Calculated properties

Task: estimate the optB88-vdW result for the (10-10) surface of hafnium zirconium nitride (HfZr2N3) (space group #164) (d_slab = 8.3 Å) (remark: doubtful: it includes the strain energy of another functional's geometry).
Answer: surface energy σ 2.85 J m-2

Task: estimate the LDA result for a neutral P vacancy in Al2NP (space group R3m) (28-atom cell).
Answer: mean radial shift ⟨Δr⟩ of the defect's first neighbours (negative if inward) -0.229 angstrom and greatest distance moved by any host atom 0.362 angstrom

As measured, the (111) surface of TiPt3 (Pm-3m) has a work function of 5.02 eV (single crystal, (111) face, ultraviolet photoelectron spectroscopy).
Task: estimate the PBEsol result for the (111) L12 TiPt3 surface (space group #221) (d_slab = 9.0 Å).
Answer: vacuum work function 5.37 eV

Q: What does PET-OMat-S (machine-learned potential) give for the (010) Hf4CN surface (space group #65) (d_slab = 15.2 Å)?
A: The surface energy σ is 1.76 J m-2.

Q: What does PBE give for the (11-20) surface of SnSi3C4 (space group P3m1) (8.1 Å film)?
A: The EA is 4.67 eV.

Q: What does PBEsol give for the (100) T′-phase La2CuO4 surface (d_slab = 7.9 Å)?
A: The mean nearest-neighbor separation is 2.133 angstrom, the slab thickness between the outermost nuclei is 6.050 angstrom and the shortest nearest-neighbor distance is 1.869 angstrom.

Q: What does PBE give for the (001) surface of karrooite (MgTi2O5) (space group #63) (d_slab = 15.2 Å)?
A: The surface energy σ is 1.06 J m-2.

Task: estimate the r²SCAN+rVV10 result for a neutral native carbon interstitial in YCI (space group #12) (24-atom cell, μi = μi(pure element)) (remark: doubtful: it includes the strain energy of another functional's geometry).
Answer: formation energy E_f 1.87 eV